Calculated properties

Crystal; Space group; System; Functional; Remark; Result; observed
tetragonal TaAu; #123; (3,3) superlattice; MACE-MPA-0 (machine-learned potential); -; energy of formation -0.09 eV/atom; -
rhombohedral Ba2CuZn; #160; -; HSE06; -; "density of states within about 0.2 eV of the Fermi level 0.761 states/eV per atom; mean Fermi velocity 4.235 10⁵ m/s"; -
tetragonal MgIn2Se4; #121; -; PBEsol; -; lowest optical phonon at the zone centre (negative if imaginary) 62.76 cm⁻¹; -
orthorhombic TiCuAl; #71; cell parameters taken from TiAuAl; HSE06; -; density of states within about 0.2 eV of the Fermi level 0.663 states/eV per atom; -
orthorhombic K2Na2TiTe4; #21; under biaxial strain of +2% in the (100) plane, other dimensions fixed; HSE06; -; "computed smallest direct gap 2.276 eV; energy relative to the unstrained cell 1.558 meV/atom; mean in-plane stress, positive in tension 0.288 GPa"; -
orthorhombic CsMgZn3As3; #25; cell parameters taken from CsCdZn3As3; r2SCAN; without LO-TO splitting; top optical phonon 308 cm-1; -
wurtzite CdS; -; uniaxial strain ε = -2% along [11-20]; r2SCAN; without LO-TO splitting; top optical phonon 299 cm-1; CdS (F-43m): highest zone-centre phonon = 246 cm⁻¹ (film, 4.1 nm, 100 K, in situ resonant Raman)
trigonal K3HCl2; #164; -; r2SCAN; -; static permittivity 5.7; -
hexagonal HfNiP; #187; -; MS-B86bl; -; volume 14.2 Å³/atom; -
rhombohedral LiCuHfBr6; #146; -; PBEsol; -; energy of formation -1.32 eV/atom; -
NiCu2Sn2; P-6m2; -; RPA@r²SCAN; -; energy of formation -0.14 eV/atom; -
stannite Cu2ZnGeSe4; I-42m; -3.6% uniaxial strain along [100]; SG4; without LO-TO splitting; top optical phonon 267 cm-1; -
cubic MnAl; #221; (111)-plane biaxial strain: +1%; PBEsol; -; lowest optical phonon at the zone centre (negative if imaginary) 332.4 cm⁻¹; -
orthorhombic Ta5NbN6; #44; -; PET-MAD-S 1.6 (machine-learned potential); -; bulk modulus 276 GPa; -
monoclinic Ba2La2O2S3; #12; -; PBEsol; "doubtful: it relaxed to a cell whose proportions differ from the given one's by over 8%; without LO-TO splitting"; top optical phonon 521 cm-1; -
orthorhombic Au2GeTe3; #36; cell parameters taken from Au2SiTe3; HSEsol; -; computed smallest direct gap 1.260 eV; -
CrAgSe4; P2/m; -; PBEsol+SOC; -; "density of states within about 0.4 eV of the Fermi level 0.345 states/eV per atom; largest spin moment on one atom 2.754 μB; largest orbital moment on one atom, in size 0.017 μB"; -
monoclinic La2Hf2O7; #12; -; PBEsol; -; bulk modulus 108 GPa; -
orthorhombic CaPb4S5; #71; -; PET-MAD-S 1.6 (machine-learned potential); -; "shear modulus (Hill average) 28.44 GPa; Young's modulus (Hill average) 72.90 GPa; Poisson's ratio (Hill average) 0.282; longitudinal speed of sound in a polycrystal 3.787 km/s; transverse speed of sound in a polycrystal 2.087 km/s; elastic Debye temperature 233.2 K"; -
hexagonal LiO; #194; uniaxial strain ε = -0.5% along [11-20]; PBEsol; -; volume 8.0 Å³/atom; unstrained LiO (P63/mmc): volume = 8.37 Å³/atom (diffraction)
orthorhombic In2Ga4AlSb7; #44; -; r2SCAN; -; hole mass (harmonic mean over directions) 0.071 m_e; -
tetragonal KNa2CuO2; #107; -; HSE06; -; computed smallest direct gap 3.724 eV; -
monoclinic Sr2MnPbTe4; #10; cell parameters taken from Sr2CaPbTe4; PBEsol; without LO-TO splitting; top optical phonon 132 cm-1; -
tetragonal CaScS2; #123; -; r2SCAN; -; "density 3.090 g/cm³; mean distance to the nearest neighbour 2.716 Å; lattice constant a 3.841 Å; lattice constant c 5.433 Å; mean distance from the Sc site to its 6 nearest neighbours 2.716 Å"; -